Calculated properties

Crystal, Symmetry, Case, Theory, Remark, Highest zone-center phonon frequency [cm-1], expt.
cubic ZnO, "F-43m, no. 216", "biaxial ε_∥ = +1%, (111) plane", PBEsol+D3(BJ), without LO-TO splitting, 422, "unstrained ZnO (P63mc): highest zone-centre phonon = 551.7 cm⁻¹ (single crystal, 10 K, inelastic neutron scattering)"
Ni3Si, Pm-3m, -1% biaxial strain in the (001) plane, GFN1-xTB (tight binding), without LO-TO splitting, 163, -
spinel Ge₃N₄, -, "biaxial ε_∥ = -1.5%, (001) plane", DFT-PBEsol, without LO-TO splitting, 848, "unstrained Ge3N4 (Fd-3m): highest zone-centre phonon = 856 cm⁻¹ (powder, Raman spectroscopy)"
trigonal TiSiC₂, "P3m1, no. 156", -, PET-OMat-S (machine-learned potential), without LO-TO splitting, 780, -
WMoS4, -, sheet, Stillinger-Weber (force field), without LO-TO splitting, 498, -
trigonal K₃AgCr₂O₈, "P-3m1, no. 164", -, MACE-MPA-0 (machine-learned potential), without LO-TO splitting, 944, -
Sb2Ga2P3As, Pm, -, MACE-MPA-0 (machine-learned potential), without LO-TO splitting, 304, -
monoclinic ordered Sn₀.₂₅Si₀.₇₅C, "Cm, no. 8", -, DFT-PBEsol, without LO-TO splitting, 828, -
tetragonal NaScO₂, "I4₁/amd, no. 141", -, DFT-PBEsol, without LO-TO splitting, 481, -
cubic ordered Ta₀.₅Nb₀.₅W, "F-43m, no. 216", -, DFT-PBE, without LO-TO splitting, 231, -
tetragonal Fe₂RuNi₂, "I4mm, no. 107", -, PET-OMat-S (machine-learned potential), without LO-TO splitting, 270, -
MgAl2O4, Imma, +2.4% biaxial strain in the (010) plane, r²SCAN+D4, without LO-TO splitting, 755, "unstrained MgAl2O4 (cubic spinel, Fd-3m): highest zone-centre phonon = 768 cm⁻¹ (single crystal, confocal Raman)"
trigonal GaBAsSb, "P3m1, no. 156", -, AM05, without LO-TO splitting, 709, -
tetragonal Pb₂ScTaO₆, "P4/mmm, no. 123", -, MACE-MPA-0 (machine-learned potential), without LO-TO splitting, 734, Pb2ScTaO6 (Fm-3m): highest zone-centre phonon = 830 cm⁻¹ (Raman scattering)
hexagonal Mg₄AsI₅, "P-62m, no. 189", -, SevenNet-l3i5 (machine-learned potential), without LO-TO splitting, 284, -
tetragonal ScPO₄, "I-4, no. 82", fixed AlPO₄ cell, DFT (r2SCAN), without LO-TO splitting, 1034, -
tetragonal MnFeCo₆, "P4/mmm, no. 123", -, PET-OMat-S (machine-learned potential), without LO-TO splitting, 276, -
Cu2InGaO4, P-3m1, +1.6% biaxial strain in the (10-10) plane, DFT-PBE, without LO-TO splitting, 657, -
orthorhombic ordered Cd₀.₅Zn₀.₅Se₀.₅Te₀.₅, "Pmm2, no. 25", -, PET-OMat-S (machine-learned potential), without LO-TO splitting, 173, -
B2 ScRu, -, uniaxial strain ε = +1.5% along [110], DFT-PBE, without LO-TO splitting, 211, -
Sr2LaNbO6, P4/mmm, -, MACE-MPA-0 (machine-learned potential), without LO-TO splitting, 741, -
hexagonal AlBNSb, "P-6m2, no. 187", -, PBE+D3(BJ), without LO-TO splitting, 937, -
tetragonal SiS2, I-42d, -, DFT (r2SCAN), without LO-TO splitting, 546, "SiS2 (bulk chain structure of edge-sharing tetrahedra, Ibam): highest zone-centre phonon = 630 cm⁻¹ (Raman)"
rhombohedral MgSiN₂, "R3m, no. 160", "biaxial ε_∥ = +3%, (0001) plane", PET-OMat-S+D3(BJ) (machine-learned potential), without LO-TO splitting, 1012, "unstrained MgSiN2 (wurtzite-derived orthorhombic, Pna21): highest zone-centre phonon = 1026 cm⁻¹ (powder, Raman)"
orthorhombic LiGaAsCl, "I2₁2₁2₁, no. 24", "biaxial ε_∥ = +1%, (010) plane", DFT-PBE, without LO-TO splitting, 316, -
In2GaP3, I-4m2, -1% biaxial strain in the (001) plane, SevenNet-0 (machine-learned potential), without LO-TO splitting, 329, -
tetragonal PbTiO₃, "P4mm, no. 99", "biaxial ε_∥ = -1%, (001) plane", DFT-PBEsol, without LO-TO splitting, 690, "unstrained PbTiO3 (tetragonal perovskite, P4mm): highest zone-centre phonon = 626.8 cm⁻¹ (ceramic, 300 K, unpolarised Raman)"
orthorhombic BaAg₂ZrTe₄, "Cmm2, no. 35", at 2 GPa, MACE-MPA-0 (machine-learned potential), without LO-TO splitting, 230, -
SnBiSbSe₄, -, two-dimensional structure, PET-MAD-S 1.6 (machine-learned potential), without LO-TO splitting, 191, -
tetragonal Sc₂Pd₂Pb, "P4/mbm, no. 127", -, PET-OMat-S (machine-learned potential), without LO-TO splitting, 224, -
hexagonal BaZrSe₃, "P6₃/mmc, no. 194", at 1 GPa, MACE-MPA-0 (machine-learned potential), without LO-TO splitting, 239, -
rhombohedral ordered GaAs₀.₂Sb₀.₈, "R3m, no. 160", -, PET-MAD-S 1.6 (machine-learned potential), without LO-TO splitting, 256, -